Computed values

strontium azide (Sr(N3)2) (Fddd, no. 70) by r²SCAN → high-frequency dielectric constant 2.83
barite (barium sulfate) by RPBE → high-frequency dielectric constant 2.70
rhombohedral lithium niobate (R3c, no. 161) by BLYP → high-frequency dielectric constant 5.14; vs lab value: electronic permittivity = 4.5 (single crystal, at 1060 nm, square of refractive index at 1.06 um)
gamma-silver iodide by RPBE → high-frequency dielectric constant 4.68; vs lab value: electronic permittivity = 4.9 (zincblende)
3C-SiC (F-43m), on the r2SCAN structure by r2SCAN with independent particles and HSE06's gap → high-frequency dielectric constant 6.12; vs lab value: electronic permittivity = 6.52 (3C, 300 K)
lithium hydride (LiH) (Fm-3m, no. 225), based on the r2SCAN crystal structure by HSE06 (remark: on the structure from r²SCAN) → high-frequency dielectric constant 3.97; vs lab value: electronic permittivity = 3.61
rock-salt barium selenide by r2SCAN+rVV10 → high-frequency dielectric constant 4.83; vs lab value: electronic permittivity = 4.97 (rock-salt)
BaTm2ZnO5 (Pnma) by r2SCANh → high-frequency dielectric constant 3.98
chalcopyrite CdSnP2 (I-42d) by revPBE+D3 → high-frequency dielectric constant 11.9; vs lab value: electronic permittivity = 10 (chalcopyrite)
YVO4 (I41/amd) by r2SCAN+D3 → high-frequency dielectric constant 3.97
spinel cadmium chromite by revPBE+D3 → high-frequency dielectric constant 6.01; vs lab value: electronic permittivity = 4.6 (cubic spinel, single crystal, infrared reflectivity fit)
CuSr2O2Br2 (I4/mmm, no. 139), using the Hubbard-U-corrected r2SCAN-rVV10 structure by r2SCAN+U+rVV10 with independent particles and G0W0's gap → high-frequency dielectric constant 4.21